DFT results

Compound; Space group; Case; experiment; Functional; Remark; Calculated minimum direct band gap [eV]
α-quartz GeO2; -; ε_[11-20] = +1.5%, uniaxial; unstrained GeO2 (hexagonal, quartz type, P3121): band gap 6.6 eV; GW (G0W0 from PBE); -; 5.755
Cs2SrV4O12; No. 123; ε_[001] = -3%, uniaxial; -; r²SCAN; -; 2.970
MgSbF5; P21/c; -0.8% biaxial strain in the (010) plane; -; PBE; -; 4.181
InBNP; No. 156; -; -; r²SCAN+D3(BJ)-ATM; doubtful: the gap is so narrow that the bands may be crossed or inverted; 0.081
ScGaO3; No. 155; in the InGaO3 lattice; -; PBE; -; 3.385
LaYO3; No. 156; -; -; GW (G0W0 from PBE); -; 6.177
ZrSnS2Se2; -; ultrathin sheet; -; HSE06; -; 1.118
InN; No. 216; -; band gap 0.61 eV (zincblende, direct); HSE06; -; 0.518
ordered MoS1.5Se0.5; No. 156; ε_[0001] = -1%, uniaxial; -; vdW-DF-cx; -; 1.351
RbBe2BO3F2; No. 155; ε_[0001] = -1%, uniaxial; unstrained RbBe2BO3F2 (R32): optical gap 8.18 eV (UV absorption edge); PBEsol; -; 6.135
SnGe2O6; No. 5; (010) biaxial strain, ε = +1%; -; LDA; doubtful: it relaxed to a cell whose proportions differ from the given one's by over 8%; 2.348
Hf2N2S; No. 71; -; -; HSE06@PBE; -; 3.296